Computed values

BaS3 (P-421m) | r²SCAN | V/N 25.2 Å3/atom [measured: BaS3 (P21212): volume 24.16 Å³/atom (diffraction)]
Hf5Sb4 (I4/m) | r²SCAN | V/N 25.5 Å3/atom
UZnAs<sub>2</sub> (No. 129) | r²SCAN | V/N 20.4 Å3/atom
Y<sub>3</sub>Zr<sub>2</sub>N<sub>4</sub> (No. 164) | r2SCAN+rVV10 | V/N 15.1 Å3/atom
CoNi<sub>3</sub>Si<sub>4</sub> (No. 6) | r²SCAN | V/N 11.8 Å3/atom
Ti<sub>2</sub>Ni<sub>2</sub>Si<sub>3</sub> (No. 63) | r²SCAN | V/N 13.3 Å3/atom
Hf<sub>3</sub>SnO<sub>8</sub> (No. 1) | r²SCAN | V/N 11.7 Å3/atom
Ba<sub>6</sub>BiP<sub>3</sub> (No. 11) | r2SCAN+rVV10 | V/N 40.1 Å3/atom
Ba<sub>2</sub>HfTiO<sub>6</sub> (No. 99) | r²SCAN | V/N 13.8 Å3/atom
Ruddlesden-Popper Ba<sub>2</sub>ZrO<sub>4</sub> | r²SCAN | V/N 16.9 Å3/atom [measured: volume 17.16 Å³/atom (diffraction)]
Ag<sub>3</sub>Al (No. 221) | r²SCAN | V/N 16.6 Å3/atom
CaBe2Ge2-type YIr<sub>2</sub>Si<sub>2</sub> | r²SCAN | V/N 16.6 Å3/atom [measured: volume 16.12 Å³/atom (293 K, diffraction)]
Nb<sub>5</sub>Al (No. 65) | r²SCAN | V/N 17.6 Å3/atom
Y2MnC4 (Ibam) | r²SCAN | V/N 13.3 Å3/atom
Ba<sub>3</sub>Lu<sub>4</sub>O<sub>9</sub> (No. 155) | r²SCAN | V/N 16.2 Å3/atom [measured: Ba3Lu4O9 (R3): volume 16.24 Å³/atom (diffraction)]
WAl (No. 129) | r²SCAN | V/N 15.3 Å3/atom
Zr<sub>3</sub>GaC (No. 221) | r²SCAN | V/N 18.2 Å3/atom
CaNiN (No. 131) | r²SCAN | V/N 14.6 Å3/atom [measured: volume 14.98 Å³/atom (diffraction)]
SrAuIn<sub>4</sub> (No. 63) | r²SCAN | V/N 25.6 Å3/atom
Chevrel-phase Mo<sub>3</sub>Te<sub>4</sub> | r²SCAN | V/N 26.4 Å3/atom [measured: volume 24.94 Å³/atom (293 K, diffraction)]
Sc<sub>4</sub>PdPt<sub>2</sub> (No. 139) | PBEsol | V/N 18.3 Å3/atom
Hf3RhC2 (P63/mmc) | r²SCAN | V/N 14.3 Å3/atom
Sr2CdWO6 (P21/c) | r²SCAN | V/N 13.7 Å3/atom
Ir<sub>2</sub>B (No. 194) | r²SCAN | V/N 11.8 Å3/atom